According to revPBE+D3(BJ), a nanosheet of aurous bromide (AuBr) has a theoretical minimum direct band gap of 1.967 eV. According to HSE06, wurtzite indium monoantimonide in P6$_{3}$mc, #186 has a theoretical minimum direct band gap of 0.231 eV. In experiments on InSb (zincblende, F-43m), the band gap is 0.18 eV (298 K). At the HSE06 level, Sc$_{2}$InYN$_{4}$ in P2/m, #10 shows a theoretical minimum direct band gap of 1.888 eV. At the HSE06@PBE level, GaAlO$_{3}$ in R32, #155 ((10$\bar{1}$0) biaxial strain, ε = -3.6%) shows a theoretical minimum direct band gap of 5.806 eV. Measurements on GaAlO3 (alloy, R-3c) find a band gap of 6.45 eV (film, XPS energy-loss onset). According to LDA, PbSi5N8 in Pm (on the lattice of GeSi5N8) has a theoretical minimum direct band gap of 1.760 eV. According to r2SCAN, rutile HfO2 in P42/mnm (+2.4% uniaxial strain along [100]) has a theoretical minimum direct band gap of 4.578 eV. When unstrained HfO2 (phase not stated) is measured, the smallest direct gap is 5.9 eV. According to HSE06@PBE, ZrGe2SiO8 in C2 (-3% biaxial strain in the (001) plane) has a theoretical minimum direct band gap of 6.312 eV. According to PBEsol, beta-trigermanium tetranitride in P6$_{3}$/m, #176 has a theoretical minimum direct band gap of 1.702 eV. According to HSE06@PBE, CaSnS3 in R3m has a theoretical minimum direct band gap of 0.971 eV. Measurements on CaSnS3 (orthorhombic, Pnma) find a band gap of 1.72 eV (film). According to PBEsol, ordered Ge$_{0.75}$Si$_{0.25}$O$_{2}$ in R$\bar{3}$, #148 ((0001) biaxial strain, ε = +2.4%) has a theoretical minimum direct band gap of 1.198 eV. According to HSE06@PBE, GaI$_{3}$O$_{9}$ in P6$_{3}$, #173 has a theoretical minimum direct band gap of 4.728 eV. Experiment gives it an optical gap of 3.94 eV (at an unstated temperature, by optical measurement). According to PBE, a nanosheet of BiAsSTe$_{2}$ has a theoretical minimum direct band gap of 1.081 eV.